DFT results

| Formula | Symmetry | Case | Theory | Remark | Result | observed |
|---|---|---|---|---|---|---|
| Co2PtNi5 | P4/mmm | - | SevenNet-l3i5 (machine-learned potential) | - | formation enthalpy -0.02 eV atom⁻¹ | - |
| cubic PbHfO3 | No. 221 | 4 GPa | GGA-PBEsol | - | hole eff. mass (directional harmonic avg.) 0.465 m0 | - |
| ScBN2 | No. 166 | - | r2SCAN+D3(BJ)-ATM | - | theoretical VBM–CBM gap 0.52 eV | - |
| SnGe2 | No. 12 | +3% equibiaxial strain in (001) | DFT-LDA | - | electronic DOS in a window of about ±0.2 eV centered on the Fermi energy 0.085 states/eV per atom | - |
| GeSi3 | P3m1 | +3% biaxial strain in the (0001) plane, other dimensions held | CHGNet 0.3.0 (machine-learned potential) | - | lowest ω_opt(Γ) (< 0 if imaginary) 70.19 cm⁻¹ | - |
| GaAl2N3 | No. 36 | under biaxial strain of -2.4% in the (001) plane, other dimensions fixed | MACE-MPA-0 (machine-learned potential) | - | energy relative to the unstrained structure 19.44 meV atom⁻¹; mean biaxial stress (tension positive) -12.51 GPa | - |
| 3C-SiC | F-43m | +0.5% biaxial strain in the (001) plane | GFN1-xTB (tight binding) | - | hole eff. mass (directional harmonic avg.) 0.724 m0; energy relative to the unstrained structure 0.615 meV atom⁻¹; mean biaxial stress (tension positive) 1.741 GPa | unstrained SiC (3C, F-43m): hole mass 0.45 m_e |
| BiSeBr | No. 62 | - | PBEsol+D3 | - | average electron effective mass 0.30 m0 | - |
| Cs2Bi2Fe2O7 | No. 164 | - | r²SCAN | - | highest spin magnetic moment among all atomic sites 3.940 Bohr magnetons | - |
| V3Co2NiSi3 | No. 156 | - | MACE-MPA-0 (machine-learned potential) | without LO-TO splitting | highest Γ-point phonon frequency 325 cm⁻¹ | - |
| ZnAg3 | No. 65 | - | PET-OMat-S (machine-learned potential) | without LO-TO splitting | highest Γ-point phonon frequency 180 cm⁻¹ | - |
| cuprite (Cu2O) | - | 3 GPa | GGA-PBEsol | - | volume 12.4 Å³/atom | Cu2O (Pn-3m) at ambient pressure: volume 12.97 Å³/atom (diffraction) |
| Ca3ZnF8 | Cmmm | -3.6% biaxial strain in the (100) plane | GGA-PBEsol | - | a-axis length 7.252 Å; cell parameter along the b axis 6.901 Å; cell parameter along the c axis 6.633 Å; theoretical density 3.378 g/cm^3; average nearest-neighbor distance 2.092 Å; shortest Ca–neighbor distance in the first coordination shell 2.157 Å | - |
| Ti3Hf3N8 | No. 44 | - | GGA-PBE | - | theoretical VBM–CBM gap 0.86 eV | - |
| PdPt2 | No. 194 | - | PET-OMat-S (machine-learned potential) | - | formation enthalpy 0.11 eV atom⁻¹ | - |
| half-Heusler ZrPdSn | - | - | GGA-PBEsol | - | Poisson's ratio ν_H in the Hill approximation 0.298; v_L (polycrystal) 5.067 km s⁻¹; v_t (polycrystal) 2.717 km s⁻¹; θ_D from the mean sound velocity 327.7 K | - |
| BaSrO2 | R-3m | - | PBEsol+D3(BJ) | without LO-TO splitting | highest Γ-point phonon frequency 416 cm⁻¹ | - |
| PI3 | No. 148 | uniaxial ε_[1-100] = -1.5%, ε_⊥ = 0 | DFT-LDA | doubtful: the k-points may have missed a band edge, or a crossing of bands | theoretical VBM–CBM gap 1.76 eV | - |
| InAlP2 | No. 115 | - | GGA-PBE | without LO-TO splitting | highest Γ-point phonon frequency 401 cm⁻¹ | - |
| PbSnTe2 | P4/mmm | - | r2SCAN+SOC | - | volume 33.6 Å³/atom | - |
| Ta3Ni3GeSi2 | P-62m | at 12 GPa | DFT-LDA | - | electronic DOS in a window of about ±0.2 eV centered on the Fermi energy 0.723 states/eV per atom | - |
| TiSn3S6Se2 | Cm | - | GGA-PBEsol | - | formation enthalpy -0.58 eV atom⁻¹ | - |
| Zr4SSe7 | - | two-dimensional crystal, -1.5% in-plane biaxial strain | WC | - | theoretical minimum vertical band gap 0.330 eV | - |
| SnSi3Ge4 | P3m1 | +1.5% shear strain between [0001] and [1-100] | GFN1-xTB (tight binding) | - | electronic DOS in a window of about ±0.2 eV centered on the Fermi energy 0.089 states/eV per atom; energy relative to the unstrained structure 0.445 meV atom⁻¹; stress in shear 0.391 GPa | - |